{"formula": "(10-10)-oriented UHg2 surface", "sg": "P6/mmm", "case": "8.8 Å film", "xc": "r2SCAN meta-GGA", "DOS within ~0.2 eV of EF [states/eV per atom]": 0.842, "spin polarization P close to the Fermi level [%]": 42.79, "largest local spin magnetic moment μ_spin [μ_B]": 3.262}
{"formula": "Zn3S2Te", "sg": "Imm2", "xc": "r2SCAN meta-GGA", "formation energy [eV atom⁻¹]": -0.81}
{"formula": "CsVF3", "sg": "Pm-3m", "case": "neutral F vacancy, 40-atom cell", "xc": "PBEsol0", "calculated widest DOS gap near the Fermi level EF [eV]": 2.386, "calculated occupied-unoccupied gap [eV]": 2.386, "total magnetization of the cell [μ_B]": 1, "largest local spin magnetic moment μ_spin [μ_B]": 2.827}
{"formula": "RbH4VO2F4", "sg": "C2/c", "case": "neutral hydrogen-site vacancy (v_H) (site 2 of 2), 24-atom cell", "xc": "DFT (PBEsol)", "total magnetization of the cell [μ_B]": 3, "largest local spin magnetic moment μ_spin [μ_B]": 1.335}
{"formula": "(110)-oriented Zr2CrZn surface", "sg": "P4/mmm", "case": "9.2 Å film", "xc": "r2SCAN meta-GGA", "calculated band gap [eV]": 0.00}
{"formula": "La2PtGe3", "sg": "Pmm2", "case": "Lu substituting for La (next to 10 Ge and 2 Pt), 1 in 8", "xc": "r2SCAN-L", "DOS within ~0.4 eV of EF [states/eV per atom]": 0.434}
{"formula": "UCoSn", "sg": "P-62m", "xc": "DFT (PBEsol)", "unit cell dimension a [Å]": 6.929, "unit-cell parameter c [Å]": 3.995, "volumetric mass density [g/cc]": 12.47, "nearest-neighbor distance averaged over all atoms [Å]": 2.723, "shortest nearest-neighbor distance [Å]": 2.641, "expt.": "a = 7.145, c = 4.001 Å (Fe2P type, X-ray diffraction)"}
{"formula": "Ba2PtPdGa6", "sg": "R-3m", "case": "neutral Pd vacancy, 40-atom cell", "xc": "r2SCAN meta-GGA", "DOS within ~0.4 eV of EF [states/eV per atom]": 0.309}
{"formula": "D019 Ti3Sn", "sg": "P63/mmc", "case": "lead substitutional on tin (Pb_Sn), 25% Pb", "xc": "HSE06 hybrid DFT", "DOS within ~0.4 eV of EF [states/eV per atom]": 0.780}
{"formula": "BaSrGe3", "sg": "C2/c", "case": "Bi substituting for Ge (site 2 of 3), 1 in 18", "xc": "r2SCAN meta-GGA", "DOS within ~0.4 eV of EF [states/eV per atom]": 0.384}
{"formula": "GaPO2S2", "sg": "P1", "case": "tellurium substitutional on sulfur (Te_S) (site 1 of 2), 1 in 12", "xc": "r2SCAN+rVV10", "substitution energy [eV]": 1.32}
{"formula": "Ba2SnGeO6", "sg": "P21", "xc": "SevenNet-0+D3(BJ) (machine-learned potential)", "mean atomic volume [Å³ per atom]": 18.1}
{"formula": "PbSnS2", "sg": "C2/m", "case": "neutral sulfur-site vacancy (V_S) (site 4 of 4), 48-atom cell, from the pure elements", "xc": "DFT (PBEsol)", "formation energy E_f [eV]": 1.99}
{"formula": "GaB3N3P", "sg": "P3m1", "xc": "HSE06 hybrid DFT", "calculated band gap [eV]": 1.44}
{"formula": "SrRh4P3", "sg": "P4/mmm", "case": "selenium substitutional on phosphorus (Se_P) (4-fold site), 1 in 12", "xc": "vdW-DF3-opt1", "substitution energy [eV]": 0.72}
{"formula": "hexagonal perovskite Ba5Nb4O15", "xc": "HSE06 hybrid DFT", "calculated widest DOS gap near the Fermi level EF [eV]": 4.150, "calculated occupied-unoccupied gap [eV]": 4.150, "expt.": "band gap 3.91 eV (powder, diffuse reflectance onset)"}
{"formula": "Sr7H12Cl2", "sg": "P-6", "case": "K substituting for Sr (3-fold site), 1 in 14", "xc": "MACE-MPA-0 (machine-learned potential)", "substitution energy [eV]": 0.76}
{"formula": "Mo2GaB", "sg": "P63/mmc", "case": "neutral boron antisite on the gallium site (B_Ga), 32-atom cell", "xc": "mBEEF", "DOS within ~0.4 eV of EF [states/eV per atom]": 0.453}
{"formula": "Ta2AuAl", "sg": "I4/mmm", "case": "(100) surface, 7.8 Å film", "xc": "PET-MAD-S 1.6 (machine-learned potential)", "surface energy [J/m2]": 2.31}
{"formula": "Hf3Zr2S2Se8", "sg": "Cm", "case": "sheet, 2 layers", "xc": "TM", "calculated band gap [eV]": 0.69}
{"formula": "RuNi6Cu", "sg": "P4/mmm", "xc": "vdW-DF2", "DOS within ~0.4 eV of EF [states/eV per atom]": 1.534, "spin polarization P close to the Fermi level [%]": -4.87, "largest local spin magnetic moment μ_spin [μ_B]": 0.167}
{"formula": "RuPt", "sg": "C2/m", "case": "nickel substitutional on platinum (Ni_Pt), 1 in 18", "xc": "r2SCAN meta-GGA", "unit cell dimension a [Å]": 4.698, "lattice constant b [Å]": 2.714, "unit-cell parameter c [Å]": 9.120, "⟨dNN⟩ (dopant site, 12-fold coordination) [Å]": 2.733, "relative change in mean atomic volume [%]": -0.837}
{"formula": "BaAuSn", "sg": "Imm2", "xc": "MS0", "DOS within ~0.2 eV of EF [states/eV per atom]": 0.334}
{"formula": "Sn6GeSi5", "sg": "P3m1", "xc": "DFT-LDA", "calculated occupied-unoccupied gap [eV]": 0.000}